{"formula": "wurtzite InSb", "case": "-4.5% biaxial strain parallel to (0001), zero out-of-plane strain", "xc": "TASK", "computed VBM–CBM gap [eV]": 0.6, "expt.": "unstrained InSb (sphalerite, F-43m): band gap = 0.17 eV (300 K, direct)"}
{"formula": "orthorhombic AgPdRhTi", "sg": "Pmmm", "case": "using the ZrRhPdAg cell parameters", "xc": "optPBE-vdW", "computed VBM–CBM gap [eV]": 0.0}
{"formula": "KZn2BO3Cl2", "sg": "R32", "case": "+1.5% biaxial strain in the (0001) plane", "xc": "LDA", "computed VBM–CBM gap [eV]": 3.8, "expt.": "unstrained KZn2BO3Cl2 (R32): optical gap = 6.42 eV (UV absorption edge)"}
{"formula": "hexagonal In3Y", "sg": "P6_3/mmc", "xc": "r2SCAN+SOC", "computed VBM–CBM gap [eV]": 0.0, "expt.": "In3Y (Pm-3m): band gap = 0 eV (a metal, no gap)"}